Computed values

compound & symmetry & case & method & remark & result & measured \\
\hline
tetragonal Cu2LiAu & P4/mmm, no. 123 & - & PBEsol & - & average volume per atom 12.8 Å³/atom & - \\
tetragonal AlZnSr4 & P4/mmm, no. 123 & - & HSE06 & doubtful: it includes the strain energy of another functional's geometry & formation energy from the elements -0.09 eV atom⁻¹ & - \\
trigonal SiGe4C & P3m1, no. 156 & under uniaxial strain of +2.25% in the [1-100] direction, other dimensions fixed & r²SCAN & - & frequency of the lowest Γ-point optical mode (negative values denote imaginary frequencies) 70.57 cm^-1 & - \\
SrAl5 & F-43m & on the lattice of SrMg5 & rMS-RPBEl & - & calculated energy band gap 0.00 eV & - \\
trigonal TaNbCN & P31m, no. 157 & - & PBEsol & - & elastic stiffness coefficient c33 637.1 GPa; elastic stiffness coefficient c44 151.3 GPa; Voigt-Reuss-Hill Poisson ratio ν_VRH 0.284; vL (polycrystal) 6.726 km/s; polycrystalline transverse sound velocity 3.695 km/s; θD^el 541.8 K & - \\
GaAlBAs3 & P3m1 & -1.5% biaxial strain in the (0001) plane & PBEsol on HSE06 bands + spin-orbit coupling & - & directionally averaged electron mobility at 300 K 1385 cm² V⁻¹ s⁻¹; mean μe in the strained plane at 300 K 1859 cm² V⁻¹ s⁻¹; μe at 300 K (⊥ strained plane) 436.6 cm² V⁻¹ s⁻¹; one-third of the trace of the hole mobility tensor at 300 K 937.0 cm² V⁻¹ s⁻¹; hole mobility at 300 K averaged over directions in the strained plane 1250 cm² V⁻¹ s⁻¹; out-of-plane hole mobility at 300 K (normal to the strain plane) 311.6 cm² V⁻¹ s⁻¹ & - \\
trigonal InHgCsI6 & P312, no. 149 & - & PET-MAD-S 1.6 (machine-learned potential) & - & compression modulus 12 GPa & - \\
orthorhombic ThTeF2 & Pmmn, no. 59 & - & r²SCAN+rVV10 & - & calculated energy band gap 1.62 eV & - \\
cubic Fe3Ge & Pm-3m, no. 221 & under biaxial strain of -1.6% in the (001) plane & mBEEF & - & average volume per atom 11.8 Å³/atom & unstrained Fe3Ge (P63/mmc): volume 12.21 Å³/atom (diffraction) \\
cubic GaZnCaSr & F-43m, no. 216 & using the SrCaMgGa cell parameters & PBEsol & - & electronic density of states near the Fermi level (within about 0.2 eV) 0.679 states/eV per atom; direction-averaged Drude plasma frequency 4.789 eV; ρ0λ averaged over transport directions 13.45 10⁻¹⁶ Ω m² & - \\
monoclinic CdAuKS2 & P2/c, no. 13 & - & MACE-MPA-0 (machine-learned potential) & doubtful: it relaxed to a cell whose proportions differ from the given one's by over 8% & compression modulus 18 GPa & - \\
MnP-type PdGe & Pnma, no. 62 & - & rSCAN & doubtful: it includes the strain energy of another functional's geometry & formation energy from the elements -0.42 eV atom⁻¹ & - \\